{"compound": "CrTe2", "space_group": "Cmcm", "method": "HSE06", "magnetic moment [μB per atom]": 0.00, "experiment": "CrTe2 (P-3m1): saturation moment per atom = 0.7 μB (magnetisation)"}
{"compound": "ordered Ti2In0.5Ga0.5", "space_group": "C2/m", "method": "r2SCAN", "remark": "doubtful: it relaxed to a cell whose proportions differ from the given one's by over 8%", "elastic Debye temperature [K]": 384.7}
{"compound": "Ta2Ru", "space_group": "I4/mmm", "method": "HSEsol", "volume [Å³ per atom]": 16.1}
{"compound": "PdNiSn4", "space_group": "P4/mmm", "system": "external pressure of 6 GPa", "method": "vdW-DF3-opt1", "density of states within about 0.2 eV of the Fermi level [states/eV per atom]": 0.411}
{"compound": "HfTiAsP", "space_group": "P-6m2", "method": "PBEsol", "phonon-limited resistivity at 300 K [μΩ cm]": 33.5}
{"compound": "2H-CuAlO2", "space_group": "P63/mmc", "system": "+1.6% biaxial strain in the (10-10) plane", "method": "MACE-MPA-0 (machine-learned potential)", "lowest optical phonon at the zone centre (negative if imaginary) [cm⁻¹]": 78.89}
{"compound": "In2Ga3P3As2", "space_group": "R3m", "method": "PBEsol", "volume [Å³ per atom]": 23.2}
{"compound": "CaBi2TiO6", "space_group": "R3", "system": "external pressure of 6 GPa", "method": "HSE06", "calculated smallest direct gap [eV]": 4.037}
{"compound": "AgHg2InS4", "space_group": "I-42m", "method": "r2SCAN", "remark": "doubtful: the gap is so narrow that the bands may be inverted", "hole mass (harmonic mean over directions) [m_e]": 0.129}
{"compound": "ZrSi3C4", "space_group": "R3m", "method": "MACE-MPA-0 (machine-learned potential)", "remark": "without LO-TO splitting", "highest zone-center phonon [cm⁻¹]": 788}
{"compound": "Ni5Li", "space_group": "P4/mmm", "method": "MS1", "formation energy [eV per atom]": 0.04}
{"compound": "SrY2O4", "space_group": "Fd-3m", "method": "r2SCAN+rVV10", "volume [Å³ per atom]": 16.6, "experiment": "SrY2O4 (Pnma): volume = 14.58 Å³/atom (diffraction)"}
{"compound": "Cs2AuBr", "space_group": "P4/mmm", "method": "LDA", "volume [Å³ per atom]": 32.9}
{"compound": "HfGaAl", "space_group": "P4/nmm", "method": "MACE-MPA-0 (machine-learned potential)", "remark": "without LO-TO splitting", "highest zone-center phonon [cm⁻¹]": 290}
{"compound": "alpha-Ga2O3", "space_group": "R-3c", "system": "+4.5% uniaxial strain along [1-100], other dimensions held", "method": "GFN1-xTB (tight binding)", "energy relative to the unstrained cell [meV/atom]": 11.77, "uniaxial stress, positive in tension [GPa]": 6.761}
{"compound": "KScTe2", "space_group": "P63/mmc", "method": "HSE06", "volume [Å³ per atom]": 32.6}
{"compound": "Cu2CdGeS2Se2", "space_group": "C2", "method": "MS-PBEl", "hole mass (harmonic mean over directions) [m_e]": 0.222}
{"compound": "KAlSe2", "space_group": "C2", "method": "r2SCAN", "mean distance from Se to its 2 nearest neighbours [Å]": 2.391}
{"compound": "Mg2CdS2Se", "space_group": "Cmc21", "method": "MS-PBEl", "formation energy [eV per atom]": -1.16}
{"compound": "Sb2O2Se", "space_group": "I4/mmm", "method": "PBEsol", "shear modulus (Hill average) [GPa]": 21.35, "Young's modulus (Hill average) [GPa]": 59.59, "elastic constant C11 [GPa]": 178.1, "elastic constant C12 [GPa]": 94.51, "elastic constant C13 [GPa]": 49.47, "elastic constant C33 [GPa]": 133.6}
{"compound": "Hf6CNO", "space_group": "P312", "system": "under uniaxial strain of -4.5% in the [1-100] direction", "method": "r2SCAN", "lowest optical phonon at the zone centre (negative if imaginary) [cm⁻¹]": 89.75}
{"compound": "In2Al2As3Sb", "space_group": "R3m", "method": "GFN1-xTB (tight binding)", "volume [Å³ per atom]": 25.2}
{"compound": "ilmenite-type CaSnO3", "system": "ε = -3% along [11-20], all other strain components zero", "method": "r2SCAN", "calculated smallest direct gap [eV]": 4.278}
{"compound": "Y3HfN4", "space_group": "Cmmm", "method": "r2SCAN", "volume [Å³ per atom]": 13.7}